Calculated properties

MnZn₃Se₄ (P4̄2m); HSE06; magnetic moment per atom: 0.0 Bohr magnetons per atom
BaVO₂ (R3̄m); PBEsol (remark: not the ground state); magnetic moment per atom: 0.6 Bohr magnetons per atom
Rb₂VCl₃F (Immm), +1.6% axial strain in the [001] direction; PBE0-1/3 (remark: not the ground state); magnetic moment per atom: 0.4 Bohr magnetons per atom
CrGa2S4 (P-3m1), -1.5% biaxial strain in the (0001) plane; r2SCAN+rVV10+SOC; magnetic moment per atom: 0.6 Bohr magnetons per atom
Sc₂CoIn (P4/mmm), -1.5% (100) biaxial strain; HISS; magnetic moment per atom: 0.3 Bohr magnetons per atom
Mn₃Ga₂Al (Cmmm), +1.5% [010]/[001] shear strain; LDA; magnetic moment per atom: 1.2 Bohr magnetons per atom
NiO₂F₂ (P1̄), at the lattice parameters of PdO₂F₂; rVV10; magnetic moment per atom: 0.0 Bohr magnetons per atom
ZrMoSe₂Te₂ (P2/m); rVV10; magnetic moment per atom: 0.1 Bohr magnetons per atom
FeTaF₆ (Fm3̄m); PBEsol+SOC; magnetic moment per atom: 0.4 Bohr magnetons per atom
Ni₃AgN (Pm3̄m), -3% (001) biaxial strain; r2SCAN+rVV10; magnetic moment per atom: 0.2 Bohr magnetons per atom
Ag₂CoSiO₄ (I4̄2m); N12; magnetic moment per atom: 0.4 Bohr magnetons per atom
CaMgVI6 (P312), +2% biaxial strain in the (0001) plane; rVV10; magnetic moment per atom: 0.3 Bohr magnetons per atom
SrCuO₆I (P312), +0.75% axial strain in the [11̄00] direction; r2SCAN+D4; magnetic moment per atom: 0.2 Bohr magnetons per atom
HgMnSeTe (P3m1); MS-PBEl (remark: not the ground state); magnetic moment per atom: 1.2 Bohr magnetons per atom
MoVSe₂Te₂ (P3m1); PBEsol; magnetic moment per atom: 0.1 Bohr magnetons per atom
Sc₃RuLi₂ (P4/mmm); optB88-vdW (remark: doubtful); magnetic moment per atom: 0.0 Bohr magnetons per atom
Fe2CoGe (P4/mmm); LDA (VWN); magnetic moment per atom: 1.3 Bohr magnetons per atom; vs measured: Fe2CoGe (F-43m): saturation moment per atom 1.35 μB (polycrystal, 5 K, SQUID magnetometry at 5 T)
CdI2-type VTe₂, +6.75% [11̄00]/[112̄0] shear strain; TM; magnetic moment per atom: 0.4 Bohr magnetons per atom
TiPdNiGa (F4̄3m), at the lattice parameters of TiPdNiAl; HSE06; magnetic moment per atom: 0.1 Bohr magnetons per atom
LaOsH₆ (R3̄m), at the lattice parameters of ThOsH₆; LDA; magnetic moment per atom: 0.1 Bohr magnetons per atom
MnZn3Te4 (P-42m); PBEsol; magnetic moment per atom: 0.0 Bohr magnetons per atom
HfVF₆ (Fm3̄m); LDA; magnetic moment per atom: 0.4 Bohr magnetons per atom
Co₄FeNi₃ (Im3̄m); PBEsol; magnetic moment per atom: 1.4 Bohr magnetons per atom
CaMnF6 (R-3), -3% uniaxial strain along [0001]; HSE06; magnetic moment per atom: 0.4 Bohr magnetons per atom
PrAuSn (P6₃mc); HSE06; magnetic moment per atom: 0.7 Bohr magnetons per atom
IrCrO₄ (Cmmm); rMS-RPBEl; magnetic moment per atom: 0.3 Bohr magnetons per atom
CuAl2-type Fe₂B, under 8 GPa; HSE06; magnetic moment per atom: 1.7 Bohr magnetons per atom; vs measured: Fe2B (CuAl2 type, I4/mcm) at ambient pressure: saturation moment per atom 1.27 μB
MnFeSi4 (P4/mmm); TM; magnetic moment per atom: 0.1 Bohr magnetons per atom
Co4CuAgAl2 (Cmmm), +4.5% biaxial strain in the (001) plane, other dimensions held; HISS (remark: doubtful: the run may have ended in a false, metastable or unconverged electronic or spin state); magnetic moment per atom: 0.9 Bohr magnetons per atom
Zr₂CrAu (Fm3̄m), at the lattice parameters of Zr₂MoAu; r2SCAN; magnetic moment per atom: 0.5 Bohr magnetons per atom
BaSm₂O₃ (P3̄m1), at the lattice parameters of BaLa₂O₃; r2SCAN; magnetic moment per atom: 1.9 Bohr magnetons per atom
CoPt8 (I4/mmm), -0.75% biaxial strain in the (001) plane; HSE03; magnetic moment per atom: 0.5 Bohr magnetons per atom